{"formula": "double perovskite RuLuSr2O6", "case": "temp. 300 K", "xc": "r2SCAN", "lattice thermal conductivity [W/(m K)]": 3.4, "isotopically pure lattice thermal conductivity [W/(m K)]": 3.4, "lattice thermal conductivity in 100 nm grains [W/(m K)]": 2.5, "lattice thermal diffusivity [mm²/s]": 1.3, "isochoric heat capacity [MJ/(m³ K)]": 2.53, "heat capacity weighted anharmonic linewidth percent of frequency": 2.7}
{"formula": "Sr2Cu(BO3)2", "sg": "C2/m", "case": "at 300 K", "xc": "r2SCAN", "lattice thermal conductivity (a) [W/(m K)]": 1.8, "lattice thermal conductivity (b) [W/(m K)]": 4.7, "lattice thermal conductivity (c) [W/(m K)]": 3.4}
{"formula": "Sr2InOsO6", "sg": "P21/c", "case": "at 300 K", "xc": "r2SCAN", "lattice thermal conductivity (a) [W/(m K)]": 4.1, "lattice thermal conductivity (b) [W/(m K)]": 4.0, "lattice thermal conductivity (c) [W/(m K)]": 4.2}
{"formula": "TiMnTeO6", "sg": "P-31c", "case": "temp. 600 K", "xc": "r2SCAN+U", "lattice thermal conductivity [W/(m K)]": 2.8, "isotopically pure lattice thermal conductivity [W/(m K)]": 2.8, "lattice thermal conductivity in 100 nm grains [W/(m K)]": 2.4, "lattice thermal diffusivity [mm²/s]": 0.87, "isochoric heat capacity [MJ/(m³ K)]": 3.25, "heat capacity weighted anharmonic linewidth percent of frequency": 4.5}
{"formula": "ordered CuInTe0.5S1.5", "sg": "C2", "case": "temp. 300 K", "xc": "r2SCAN", "lattice thermal conductivity [W/(m K)]": 6.3, "isotopically pure lattice thermal conductivity [W/(m K)]": 6.3, "lattice thermal conductivity in 100 nm grains [W/(m K)]": 2.7, "lattice thermal diffusivity [mm²/s]": 3.8, "isochoric heat capacity [MJ/(m³ K)]": 1.66, "heat capacity weighted anharmonic linewidth percent of frequency": 2.4}
{"formula": "Ga2InF9", "sg": "P321", "case": "temp. 300 K", "xc": "r2SCAN", "lattice thermal conductivity [W/(m K)]": 4.0, "isotopically pure lattice thermal conductivity [W/(m K)]": 4.0, "lattice thermal conductivity in 100 nm grains [W/(m K)]": 3.1, "lattice thermal diffusivity [mm²/s]": 1.5, "isochoric heat capacity [MJ/(m³ K)]": 2.70, "heat capacity weighted anharmonic linewidth percent of frequency": 2.9}
{"formula": "Ga2AuAgO4", "sg": "P-6m2", "case": "temp. 300 K", "xc": "r2SCAN", "lattice thermal conductivity (a) [W/(m K)]": 20, "lattice thermal conductivity (b) [W/(m K)]": 20, "lattice thermal conductivity (c) [W/(m K)]": 19}
{"formula": "VMn2Se6", "sg": "C2/m", "case": "temp. 600 K", "xc": "r2SCAN+rVV10", "remark": "metallic, and in good metals electrons carry most of the heat; the lattice part leaves out scattering by electrons, so may be too high", "lattice thermal conductivity [W/(m K)]": 2.5, "isotopically pure lattice thermal conductivity [W/(m K)]": 2.5, "lattice thermal conductivity in 100 nm grains [W/(m K)]": 2.0, "lattice thermal diffusivity [mm²/s]": 1.3, "isochoric heat capacity [MJ/(m³ K)]": 1.91, "heat capacity weighted anharmonic linewidth percent of frequency": 4.5}
{"formula": "Ga2GeS", "sg": "I-42d", "case": "temp. 300 K", "xc": "r2SCAN", "lattice thermal conductivity (a) [W/(m K)]": 9.3, "lattice thermal conductivity (b) [W/(m K)]": 9.3, "lattice thermal conductivity (c) [W/(m K)]": 9.3}
{"formula": "Th2PbRb2Te6", "sg": "C2/m", "case": "temp. 300 K", "xc": "r2SCAN+rVV10", "lattice thermal conductivity [W/(m K)]": 0.91, "isotopically pure lattice thermal conductivity [W/(m K)]": 0.92, "lattice thermal conductivity in 100 nm grains [W/(m K)]": 0.70, "lattice thermal diffusivity [mm²/s]": 0.95, "isochoric heat capacity [MJ/(m³ K)]": 0.96, "heat capacity weighted anharmonic linewidth percent of frequency": 2.6}
{"formula": "GeSb", "sg": "C2/m", "case": "temp. 300 K", "xc": "r2SCAN+rVV10", "lattice thermal conductivity [W/(m K)]": 7.0, "isotopically pure lattice thermal conductivity [W/(m K)]": 7.2, "lattice thermal conductivity in 100 nm grains [W/(m K)]": 3.8, "lattice thermal diffusivity [mm²/s]": 5.0, "isochoric heat capacity [MJ/(m³ K)]": 1.40, "heat capacity weighted anharmonic linewidth percent of frequency": 0.66}
{"formula": "B4 MgO", "case": "temp. 300 K", "experimental value": "MgO (Fm-3m): thermal conductivity = 38 W/(m K) (ceramic, 298 K), thermal conductivity = 60 W/(m K) (295 K)", "xc": "r2SCAN", "lattice thermal conductivity (a) [W/(m K)]": 100, "lattice thermal conductivity (b) [W/(m K)]": 100, "lattice thermal conductivity (c) [W/(m K)]": 130}
{"formula": "AlScO3 perovskite", "case": "temp. 600 K", "xc": "r2SCAN", "lattice thermal conductivity (a) [W/(m K)]": 5.8, "lattice thermal conductivity (b) [W/(m K)]": 5.4, "lattice thermal conductivity (c) [W/(m K)]": 6.2}
{"formula": "InAg2YO4", "sg": "P-3m1", "case": "temp. 600 K", "xc": "r2SCAN", "lattice thermal conductivity [W/(m K)]": 5.4, "isotopically pure lattice thermal conductivity [W/(m K)]": 5.4, "lattice thermal conductivity in 100 nm grains [W/(m K)]": 4.2, "lattice thermal diffusivity [mm²/s]": 2.1, "isochoric heat capacity [MJ/(m³ K)]": 2.51, "heat capacity weighted anharmonic linewidth percent of frequency": 5.7}
{"formula": "Hf5Ge4", "sg": "Pnma", "case": "temp. 600 K", "xc": "r2SCAN", "remark": "metallic, and in good metals electrons carry most of the heat; the lattice part leaves out scattering by electrons, so may be too high", "lattice thermal conductivity [W/(m K)]": 1.8, "isotopically pure lattice thermal conductivity [W/(m K)]": 1.8, "lattice thermal conductivity in 100 nm grains [W/(m K)]": 1.4, "lattice thermal diffusivity [mm²/s]": 0.81, "isochoric heat capacity [MJ/(m³ K)]": 2.20, "heat capacity weighted anharmonic linewidth percent of frequency": 1.7}
{"formula": "SnInTe", "sg": "R-3m", "case": "temp. 600 K", "xc": "r2SCAN+rVV10", "lattice thermal conductivity (a) [W/(m K)]": 2.6, "lattice thermal conductivity (b) [W/(m K)]": 2.6, "lattice thermal conductivity (c) [W/(m K)]": 0.62}